DFT results

Crystal  Space group  Method  Result  measured
Ti2Co3Si  P63/mmc  r²SCAN  CIE 1976 lightness 80; a* value 0.00; b* -3; C* 3  -
Y4AgAl12  Im-3m  r²SCAN  average Bader volume per Y atom 16.2 Å³; average Bader volume per Ag atom 29.5 Å³; average Bader volume per Al atom 19.4 Å³  -
rock-salt LiH  -  r²SCAN  average volume per atom 8.0 Å3/atom  volume = 8.45 Å³/atom (diffraction)
C15H9N3O2  P-1  r²SCAN+rVV10  formation enthalpy -0.13 eV per atom  -
TiNiRhPd  Pmmm  r²SCAN  palladium 4d occupation number per atom 9.2; mean energy of the filled palladium 4d states measured from the Fermi level -3.84 eV  -
MnSbO4  Cmmm  r²SCAN+U  average Bader volume per Mn atom 8.1 Å³; average Bader volume per Sb atom 8.9 Å³; average Bader volume per O atom 12.8 Å³  -
SrLa4Y3Te8  R-3m  r²SCAN+rVV10  width of the hyperbolic region 0.00 eV; mean imaginary part of the interband dielectric function from 800 to 2500 nm 3.4  -
Pt2GaGe  Pmmn  r²SCAN  CIE 1976 lightness 79; a* value 1; b* 4; C* 4  -
ZrRh5In2  I4/mmm  r²SCAN  In quadrupolar coupling constant C_Q (absolute value) 96.4 MHz; highest In NQR frequency 16.1 MHz  -
C11H10Cl2CuIN2S2  P-1  r²SCAN+rVV10  nitrogen 2p occupation number per atom 3.2; normalized first moment of the occupied N 2p projected density of states about the VBM -5.70 eV; hydrogen 1s occupation number per atom 0.6; normalized first moment of the occupied H 1s projected density of states about the VBM -7.25 eV; copper 3d occupation number per atom 9.8; normalized first moment of the occupied Cu 3d projected density of states about the VBM -1.04 eV  -
Cs2TlV3F12  P-1  r²SCAN+U  conduction-band effective mass at 8° from [1−10] 16 m_e  -
Zr4Zn  I4/m  r²SCAN  ε_2^inter(0.5 eV) 75; ε_2^inter(0.75 eV) 58; ε_2^inter(1 eV) 50; ε_2^inter(1.25 eV) 48; ε_2^inter(1.5 eV) 36; ε_2^inter(2 eV) 26  -
CaY3Ag2  Pmc21  r²SCAN  product of resistivity and electron mean free path along the least favourable axis 54.7 ×10⁻¹⁶ Ω m²  -
Cs3BiPa2O9  P-3m1  r²SCAN  effective mass of conduction electrons within the a–b plane 4.4 m_e; m_e* along c 11 m_e  -
Sm2NBr2Cl  C2/m  r²SCAN+rVV10  Sm–N nearest-neighbor distance 2.29 Å; Sm–Cl nearest-neighbor distance 2.81 Å; Sm–Br nearest-neighbor distance 2.93 Å  -
CuNiIO6  P42nm  HSE  calculated E_g 1.08 eV  -